Calculated properties

PBEsol gives monoclinic Pd₃CaSr₂Si₆ (C2/m) (fixed Sr₂CaNi₃Si₆ cell) (remark: without LO-TO splitting) a top optical phonon of 406 cm-1.

SevenNet-0 (machine-learned potential) predicts that monoclinic MgBa₅S₆ (C2/m) (remark: without LO-TO splitting) has a top optical phonon of 238 cm-1.

PBEsol gives tetragonal Al₄Ru₅Nb (P4/mmm) (remark: without LO-TO splitting) a top optical phonon of 356 cm-1.

r2SCAN predicts that rhombohedral Al₂In₃N₂P₃ (R3m) ([11̄00] axis strained by +2.4%, remaining dimensions unchanged) (remark: without LO-TO splitting) has a top optical phonon of 697 cm-1.

HISS gives C (Fd-3m) (+1.12% shear strain between [001] and [110]) (remark: without LO-TO splitting) a top optical phonon of 1445 cm-1. In the lab, unstrained C (diamond, Fd-3m) shows a highest zone-centre phonon of 1332 cm⁻¹ (single crystal, Raman).

r2SCAN gives rhombohedral NbKO₃ (R3m) (applied [112̄0]–[11̄00] shear of +1.5%) (remark: without LO-TO splitting) a top optical phonon of 592 cm-1. In the lab, unstrained NbKO3 (R3m) shows a highest zone-centre phonon of 600 cm⁻¹ (A1(TO) frequency).

r2SCAN predicts that Mg2Hg2ZnS5 (R3m) (remark: without LO-TO splitting) has a top optical phonon of 390 cm-1.

PBEsol gives CaInAlGe2 (P3m1) (on the lattice of SrInAlGe2) (remark: without LO-TO splitting) a top optical phonon of 254 cm-1.

r2SCAN gives stannite CoCu₂SiS₄ (remark: not the ground state; without LO-TO splitting) a top optical phonon of 488 cm-1.

r²SCAN+rVV10 predicts that GeNb3C3Sn (Pmm2) (+1.5% biaxial strain in the (001) plane, other dimensions held) (remark: without LO-TO splitting) has a top optical phonon of 642 cm-1.

r2SCAN predicts that rhombohedral Bi₂ScNaO₆ (R3) (+3% biaxial strain parallel to (0001), zero out-of-plane strain) (remark: without LO-TO splitting) has a top optical phonon of 525 cm-1.

SevenNet-l3i5 (machine-learned potential) predicts that orthorhombic CdAg₂GeS₂Se₂ (Fmm2) (remark: without LO-TO splitting) has a top optical phonon of 320 cm-1.

r2SCAN gives Ti2GaSn (I-4m2) (remark: without LO-TO splitting) a top optical phonon of 297 cm-1.

r²SCAN+D3(BJ) gives HfSSe (P3m1) (-2% biaxial strain in the (0001) plane) (remark: without LO-TO splitting) a top optical phonon of 334 cm-1.

HSE06 gives rhombohedral V₂TiC₂ (R3̄m) (remark: without LO-TO splitting) a top optical phonon of 700 cm-1.

MACE-MPA-0+D3(BJ) (machine-learned potential) predicts that KNa4CuO2Se (P4/mmm) (remark: without LO-TO splitting) has a top optical phonon of 647 cm-1.

HISS predicts that tetragonal Al₂PtMo (P4/mmm) (remark: doubtful: differences from other cells or methods may come from unequal k-meshes, smearings or other settings; without LO-TO splitting) has a top optical phonon of 360 cm-1.

PET-MAD-S 1.6 (machine-learned potential) gives tetragonal IrLaSb₂ (P4/nmm) (remark: without LO-TO splitting) a top optical phonon of 168 cm-1.

SevenNet-0 (machine-learned potential) gives Ag3AsSe4 (P-43m) (remark: without LO-TO splitting) a top optical phonon of 219 cm-1.

HSE06 gives tetragonal InCu₂W (P4/mmm) (remark: without LO-TO splitting) a top optical phonon of 208 cm-1.

SevenNet-l3i5 (machine-learned potential) predicts that tetragonal CrSr₂O₂Cl₂ (I4/mmm) (remark: not the ground state; without LO-TO splitting) has a top optical phonon of 600 cm-1.

PBEsol gives rhombohedral In₂ScLaO₆ (R3̄) (fixed LaAlIn₂O₆ cell) (remark: without LO-TO splitting) a top optical phonon of 653 cm-1.

PBEsol gives trigonal Zn₂Cu₂Ca₃P₄ (P3̄m1) (remark: without LO-TO splitting) a top optical phonon of 314 cm-1.

PBEsol gives monoclinic Sr₂OBrI (C2/m) (remark: without LO-TO splitting) a top optical phonon of 458 cm-1.